crystal; space group; measured; method; volume [Å³ per atom]
rhombohedral Sc2AsSe; No. 166; -; r2SCAN; 20.5
tetragonal SrTiO3; I4/mcm; volume 11.84 Å³/atom (diffraction); r2SCAN; 11.9
tetragonal TaVO4; No. 109; -; r2SCAN+U; 11.1
monoclinic PbTi3O7; No. 15; -; r2SCAN; 11.8
hexagonal LiBC; No. 194; -; r2SCAN+rVV10; 7.5
tetragonal VS2; No. 122; -; r2SCAN; 24.2
PbSn3Se4; P21/m; -; r2SCAN+rVV10; 27.6
monoclinic DyBiSbAsSe6; No. 11; -; r2SCAN+rVV10; 26.5
Ho6ReO12; R-3; -; r2SCAN; 13.2
SrMg2InGaN4; P42/m; -; r2SCAN; 13.8
monoclinic MoGeAs; No. 8; -; r2SCAN; 16.9
trigonal Mg4VO5; No. 164; -; r2SCAN+U; 9.5
cubic Hg2In3; No. 220; -; r2SCAN; 27.8
ZrTiRu4Sn2; P4/mmm; -; HSE06; 15.8
rhombohedral GeSiSb; No. 166; -; r2SCAN+D4; 26.5
trigonal Li3Ta2NbIr3Ga3; No. 156; -; r2SCAN; 14.3